γ-N₄Si₃ (space group Fd3̄m), ε_biax = +1.5% in the (001) plane
functional: r2SCAN+D3(BJ)
volume: 8 Å³ per atom
experimental value: unstrained N4Si3 (P63/m): volume 10.40 Å³/atom (295 K, diffraction)

Ge3Si3N8 (space group Imm2)
functional: r²SCAN
volume: 9 Å³ per atom

rhombohedral Cr₂Se₃ (space group R3̄)
functional: PBE
volume: 20 Å³ per atom
experimental value: volume 19.49 Å³/atom (diffraction)

cubic SrSnO3 (space group Pm-3m)
functional: PBE
volume: 14 Å³ per atom
experimental value: SrSnO3 (Pnma): volume 13.07 Å³/atom (diffraction)